Simulation summary

[PBE] SiGe₇ (No. 215): mean atomic volume = 23.4 Å³/atom
[bond-order (force field)] wurtzite CdTe: mean atomic volume = 34.1 Å³/atom; vs experimental value: CdTe (F-43m): volume 34.01 Å³/atom (diffraction)
[PBE] In₄GaPAs₄ (No. 8): mean atomic volume = 27.9 Å³/atom
[SevenNet-l3i5+D3(BJ) (machine-learned potential)] sapphire (Al₂O₃): mean atomic volume = 8.6 Å³/atom; vs experimental value: volume 8.50 Å³/atom (diffraction)
[PET-MAD-S 1.6 (machine-learned potential)] scheelite LuVO₄: mean atomic volume = 11.3 Å³/atom; vs experimental value: LuVO4 (I41/amd): volume 12.80 Å³/atom (298 K, diffraction)
[MACE-MPA-0 (machine-learned potential)] Cu₄TiS₄ (No. 121): mean atomic volume = 17.5 Å³/atom
[PBEsol] Si₃GeSn₂ (No. 156): mean atomic volume = 24.7 Å³/atom
[PBE] CuPt-type InGaP₂: mean atomic volume = 23.6 Å³/atom